{"compound": "MgScGaO4", "space_group": "R3m", "system": "(0001) biaxial strain, ε = +1.5%", "method": "WC", "theoretical E_g^dir [eV]": 3.221}
{"compound": "InS", "space_group": "C2/m", "system": "-1% biaxial strain in the (001) plane", "method": "r2SCAN0", "theoretical band gap E_g [eV]": 2.5, "expt.": "unstrained InS (Pnnm): band gap 1.9 eV (single crystal, 300 K, optical measurements)"}
{"compound": "YZn3PAs2", "space_group": "P-6m2", "method": "HSE06@PBE", "theoretical E_g^dir [eV]": 1.583}
{"compound": "HfNb3N4", "space_group": "Imm2", "system": "(100) biaxial strain, ε = +3%", "method": "DFT (LDA)", "density of states within about 0.2 eV of the Fermi energy [states/eV per atom]": 0.362}
{"compound": "MoSeTe", "system": "ultrathin sheet, +2% in-plane biaxial strain", "method": "SevenNet-0 (machine-learned potential)", "energy difference ΔE with respect to the unstrained lattice [meV atom⁻¹]": 8.678, "avg. in-plane σ_2D (tension > 0) [N/m]": 1.956}
{"compound": "ZrPtS2Se2", "system": "ultrathin sheet", "method": "optB88-vdW", "remark": "doubtful", "VBM depth below vacuum [eV]": 5.7}
{"compound": "GdFe2Ge2", "space_group": "I4/mmm", "method": "DFT-PBE", "total magnetic moment per atom [μB per atom]": 1.6}
{"compound": "Ti3Mo3Al4", "space_group": "Amm2", "system": "+1.12% shear, axes [001] and [100]", "method": "DFT-PBEsol", "⟨d_NN⟩ [Å]": 2.536, "shortest Ti–X distance (X in the first shell) [Å]": 2.558, "longest Ti–X distance (X = first-shell neighbor) [Å]": 3.345}
{"compound": "Fe7Co", "space_group": "Cmmm", "method": "DFT-PBEsol", "calculated density [g/cm^3]": 8.534, "⟨d_NN⟩ [Å]": 2.420, "a [Å]": 5.590, "length of lattice vector b [Å]": 7.916, "c [Å]": 3.956, "average distance from the Co site to its 8 nearest neighbors [Å]": 2.422}
{"compound": "ordered MgBr0.5Cl1.5", "space_group": "Cm", "method": "PBE+D3(BJ)", "a [Å]": 13.56, "length of lattice vector b [Å]": 3.670, "c [Å]": 6.343, "calculated density [g/cm^3]": 2.795, "⟨d_NN⟩ [Å]": 2.529}
{"compound": "ordered Sn0.25Ge0.75Te", "space_group": "Cm", "method": "MACE-MPA-0 (machine-learned potential)", "volume [Å3/atom]": 30}
{"compound": "CaCuOS", "space_group": "Cmcm", "method": "revTPSS", "remark": "doubtful: it includes the strain energy of another functional's geometry", "heat of formation [eV per atom]": -1.4}
{"compound": "InAuS3", "space_group": "Cc", "system": "(001) biaxial strain, ε_∥ = +1.5%, ε_⊥ = 0", "method": "DFT-PBEsol", "⟨d_NN⟩ [Å]": 2.399, "shortest S–X distance (X in the first shell) [Å]": 2.344, "longest S–X distance (X = first-shell neighbor) [Å]": 2.654}
{"compound": "NiFe2", "space_group": "C2/m", "method": "DFT-PBEsol", "calculated density [g/cm^3]": 9.117, "⟨d_NN⟩ [Å]": 2.390, "a [Å]": 7.734, "length of lattice vector b [Å]": 3.391, "c [Å]": 2.472, "conventional unit cell angle β [degrees]": 106.8}
{"compound": "In2AlPAs2", "space_group": "Cm", "method": "MS2", "electron effective mass [m_e]": 0.07}
{"compound": "Sc2O2Se", "space_group": "I-4m2", "method": "DFT (LDA)", "elastic modulus C13 [GPa]": 87.13, "elastic modulus C33 [GPa]": 198.4, "elastic modulus C44 [GPa]": 14.95, "VRH Poisson's ratio": 0.397}
{"compound": "Cu (copper)", "method": "RPBE", "B_0 [GPa]": 124, "expt.": "bulk modulus 137 GPa (fcc)"}
{"compound": "LaBi3", "space_group": "Pm-3m", "method": "AM05", "volume [Å3/atom]": 31}
{"compound": "Sr4Fe6WO16", "space_group": "Fmm2", "method": "PBE+U", "volume [Å3/atom]": 19}
{"compound": "HfSnO4", "space_group": "Cmmm", "system": "uniaxial strain ∥ [100]: +1%", "method": "rev-vdW-DF2", "theoretical E_g^dir [eV]": 2.105}
{"compound": "InGa2NAs2", "space_group": "P3m1", "method": "PET-OMAD-S (machine-learned potential)", "heat of formation [eV per atom]": 0.0}
{"compound": "B31 nickel monosilicide", "system": "(001) biaxial strain, ε = -1.6%", "method": "DFT-PBEsol", "a [Å]": 5.000, "length of lattice vector b [Å]": 3.322, "c [Å]": 5.600, "calculated density [g/cm^3]": 6.197, "⟨d_NN⟩ [Å]": 2.252, "shortest Si–X distance (X in the first shell) [Å]": 2.252, "expt.": "NiSi (Pnma): a = 5.175, b = 3.332, c = 5.609 Å (diffraction, on the paper's own axes); unstrained NiSi (Pnma): density 5.93 g/cm³"}
{"compound": "WTaAg2", "space_group": "Imm2", "system": "under 6 GPa pressure", "method": "DFT-r2SCAN", "density of states within about 0.2 eV of the Fermi energy [states/eV per atom]": 0.902, "mean Fermi velocity ⟨v_F⟩ [10⁵ m/s]": 2.867}
{"compound": "VMoSSe3", "space_group": "P3m1", "method": "rVV10", "total magnetic moment per atom [μB per atom]": 0.2}